Simulation summary

Within PET-OMAD-S (machine-learned potential), a nanosheet of InSb3S6 is found to have a formation energy per atom of -0.33 eV atom⁻¹.
Within revPBE, B2 YRh (Pm-3m) (remark: doubtful) is found to have a DOS within ~0.2 eV of EF of 0.545 states/eV per atom and a mean magnitude of the group velocity on the Fermi surface of 4.853 10⁵ m/s.
TaZn2 (Cmmm) (+1.6% uniaxial strain along [001], other dimensions held) was studied in DFT (PBEsol), where its ⟨dNN⟩ equals 2.727 angstrom, its shortest bond length from Ta to its first coordination sphere equals 2.735 angstrom and its longest Ta bond length in the first coordination shell equals 2.845 angstrom.
CaCNSb (R3m) (at 1.5 gigapascals) was studied in DFT (PBEsol), where its unit-cell parameter a equals 4.129 angstrom, its cell length c equals 17.44 angstrom, its density equals 3.635 g cm⁻³, its ⟨dNN⟩ equals 1.722 angstrom, its shortest bond length from Ca to its first coordination sphere equals 2.474 angstrom and its longest Ca bond length in the first coordination shell equals 2.474 angstrom.
Within MACE-MPA-0 (machine-learned potential), Heusler TaRu2Al (Fm-3m) (on the lattice of MoRu2Al) is found to have a G_VRH of 165.8 GPa, a polycrystalline Young's modulus (Hill) of 429.8 GPa, a C11 of 568.9 GPa, a C12 of 242.5 GPa, a C44 of 167.6 GPa and a Poisson's ratio νH in the Hill approximation of 0.296.
HfSiO4 (Cmmm) was studied in PW91, where its effective mass of electrons equals 0.52 m0.
zinc oxide (F-43m) (biaxially strained by -0.5% in the (111) plane) was studied in DFT (PBE), where its cell volume per atom equals 12.2 A^3/atom. Measurements on unstrained ZnO (P63mc) find a volume of 11.90 Å³/atom (293 K, diffraction).
Within DFT (PBEsol), Nb2Se5 (I4/mmm) is found to have a density of 3.530 g cm⁻³, a ⟨dNN⟩ of 2.431 angstrom, a unit-cell parameter a of 6.761 angstrom, a cell length c of 11.95 angstrom and an average distance from the Se site to its 2 nearest neighbors of 2.449 angstrom.
Within DFT (PBEsol), KLaO2 (R-3m) is found to have a cell volume per atom of 18.2 A^3/atom. Measurements on KLaO2 (R-3m) find a volume of 18.49 Å³/atom (diffraction).
Within DFT (PBEsol), tetragonal PbTiO3 (P4mm) is found to have a frequency of the lowest Γ-point optical mode (negative values denote imaginary frequencies) of 89.30 cm⁻¹, a mean clamped-ion dielectric constant of 7.189, a long-wavelength refractive index n∞ averaged over polarisation directions of 2.681 and a birefringence (ne − no) of -0.111. In the lab, it shows an electronic permittivity of 7 (300 K) and a refractive index of 2.668 (ceramic, at 633 nm, 300 K, ellipsometry).
NaLiMg2Pd2H6 (P-3m1) was studied in DFT (PBEsol), where its DOS within ~0.4 eV of EF equals 0.133 states/eV per atom.
MgSn3O4 (Pm) (at 2 gigapascals) was studied in PBE+D3(BJ), where its theoretical band gap Eg equals 0.87 eV.